According to r²SCAN, monoclinic Ga<sub>2</sub>AlIn<sub>3</sub>S<sub>3</sub>Se<sub>3</sub> (Cm) has an electron effective mass of 0.20 m0.
At the revPBE level, Heusler InCu<sub>2</sub>Lu shows a calculated electronic band gap of 0.00 eV.
According to MACE-MPA-0+D3(BJ) (machine-learned potential), trigonal Zn<sub>3</sub>HgCd<sub>2</sub>Te<sub>6</sub> (P3m1) (remark: without LO-TO splitting) has a highest optical phonon frequency at Γ of 185 cm-1.
According to rev-vdW-DF2, hexagonal Cr<sub>2</sub>SbTe<sub>2</sub> (P6<sub>3</sub>/mmc) has a volume of 23.7 A^3/atom.
At the SevenNet-0 (machine-learned potential) level, monoclinic In<sub>3</sub>PAsSb (Cm) (+3% uniaxial strain along [100], other dimensions held) shows an energy difference ΔE with respect to the unstrained lattice of 5.448 meV atom⁻¹ and a uniaxial stress (tension positive) of 1.847 GPa.
According to GGA-PBE, trigonal ZnBeSe<sub>2</sub> (P3m1) (+4.5% shear strain between [0001] and [11-20]) has an average nearest-neighbor distance of 2.303 Å, a shortest Se–neighbor distance in the first coordination shell of 2.240 Å and a longest Se–X distance (X = first-shell neighbor) of 2.468 Å.
According to GGA-PBEsol, cubic Ir<sub>7</sub>Ti<sub>4</sub>Ge<sub>6</sub> (Im-3m) has a volume of 15.0 A^3/atom.
At the PET-OMat-S (machine-learned potential) level, monoclinic CsP<sub>2</sub>BiSe<sub>6</sub> (P2<sub>1</sub>) (remark: without LO-TO splitting) shows a highest optical phonon frequency at Γ of 486 cm-1.
At the rSCAN level, hexagonal Ti<sub>3</sub>SeS<sub>2</sub> (P-6m2) (-0.5% uniaxial strain along [0001]) (remark: doubtful) shows a N(E) within ~0.2 eV of E<sub>F</sub> of 0.191 states/eV per atom.
At the LAK level, Ba2ZrTiO6 (Pmm2) (+1.5% uniaxial strain along [001]) (remark: doubtful) shows a harmonic mean of the directional hole effective masses of 1.399 m0.
According to GGA-PBEsol, Fe2ZrSi2 (I4/mmm) has a ρ of 6.410 g cm⁻³, an average nearest-neighbor distance of 2.359 Å, a unit cell dimension a of 3.807 Å, a c of 9.261 Å and a mean bond length between the Fe site and its 4 nearest neighbours of 2.213 Å.
According to GGA-PBEsol, tetragonal Ni<sub>2</sub>Pt<sub>3</sub>Mn<sub>3</sub> (P4mm) (on the lattice of Mn3Co3Ni2) has a N(E) within ~0.2 eV of E<sub>F</sub> of 0.915 states/eV per atom.
According to WC, spinel CdAl2O4 (Fd-3m) has a volume of 10.6 A^3/atom.
At the GGA-PBE level, Au3Cu4 (Imm2) (-1% biaxial strain in the (001) plane) shows a N(E) within ~0.2 eV of E<sub>F</sub> of 0.272 states/eV per atom.
At the GGA-PBE level, trigonal Re<sub>2</sub>Pt<sub>2</sub>S<sub>7</sub>Se (P3m1) shows a N(E) within ~0.4 eV of E<sub>F</sub> of 0.706 states/eV per atom, a spin polarisation near the Fermi level of 6.23 % and a maximum site-projected spin moment of 0.358 Bohr magnetons.
According to PBE+U, monoclinic Cr<sub>2</sub>Ta<sub>4</sub>K<sub>2</sub>O<sub>13</sub> (C2/m) has a formation energy of -2.93 eV per atom.
According to vdW-DF-C09, ZrWB4 (P-6m2) has a N(E) within ~0.4 eV of E<sub>F</sub> of 0.190 states/eV per atom.
According to r²SCAN, Na3LiNb4O12 (C2) (-1.5% biaxial strain in the (001) plane) has a calculated smallest direct gap of 4.389 eV.
At the PW91 level, Hf2NbC3 (P-3m1) shows a D(E<sub>F</sub>) of 0.270 states/eV per atom.
At the LDA+U level, tetragonal Re<sub>2</sub>AuKO<sub>8</sub> (I-4) shows a harmonic mean of the directional hole effective masses of 3.930 m0.
According to PET-MAD-S 1.6 (machine-learned potential), trigonal Mo<sub>2</sub>Zr<sub>4</sub>BN (P-3m1) has a lowest zone-center optical phonon frequency (negative if imaginary) of -35.27 cm-1.
According to GGA-PBEsol, low cristobalite (SiO<sub>2</sub>) (+1.5% biaxial strain in the (001) plane, other dimensions held) (remark: without LO-TO splitting) has a highest optical phonon frequency at Γ of 1188 cm-1. When unstrained SiO2 (P41212) is measured, the highest zone-centre phonon is 1196 cm⁻¹ (powder, infrared spectroscopy).
According to GGA-PBE, orthorhombic Nb<sub>2</sub>AsP (Imm2) (-2.25% biaxial strain in the (001) plane) has a N(E) within ~0.2 eV of E<sub>F</sub> of 0.201 states/eV per atom, an energy difference ΔE with respect to the unstrained lattice of 18.09 meV atom⁻¹ and a mean biaxial stress (tension positive) of -7.579 GPa.
At the GGA-PBE level, MnFe4Ni5 (P2/m) shows a magnetization M of 1.49 Bohr magnetons per atom.